1. ordered AlAs<sub>0.8</sub>Sb<sub>0.2</sub> (I-4m2), uniaxial [001] strain of +1%, laterally clamped: DD-RSH-CAM calculated smallest direct gap 1.921 eV
2. Zr4Fe4AlGa (C2/m): HSE06 formation energy 0.19 eV per atom
3. BSi<sub>2</sub>Bi (I-42d): HSE06 (remark: doubtful: it includes the strain energy of another functional's geometry) formation energy 0.30 eV per atom
4. VSeBr (P2<sub>1</sub>/m), at a pressure of 4 GPa: rVV10 (remark: doubtful: it relaxed to a cell whose proportions differ from the given one's by over 8%) largest spin moment on one atom 0.097 μB
5. Ca<sub>2</sub>SbF (Pmmn): r2SCAN density 3.618 g/cm³, mean distance to the nearest neighbour 2.761 Å, lattice constant a 4.230 Å, lattice constant b 4.491 Å, lattice constant c 10.68 Å, mean distance from the Sb site to its 7 nearest neighbours 3.175 Å
6. alpha-MgCl2 (R-3m): rVV10 volume 22.3 Å³ per atom [experiment: volume = 21.88 Å³/atom (diffraction)]
7. SrGa<sub>4</sub>O<sub>7</sub> (C2/c), uniaxial [001] strain of +1.6%, laterally clamped: MACE-MPA-0+D3(BJ) (machine-learned potential) energy relative to the unstrained cell 1.752 meV/atom, uniaxial stress, positive in tension 2.399 GPa
8. 1T-SnSe<sub>2</sub>, biaxially strained by -1.5% in the (0001) plane: PBEsol+D3(BJ) calculated smallest direct gap 1.148 eV [experiment: unstrained SnSe2 (CdI2 type (C6), P-3m1): smallest direct gap = 1.62 eV (direct transition, optical absorption)]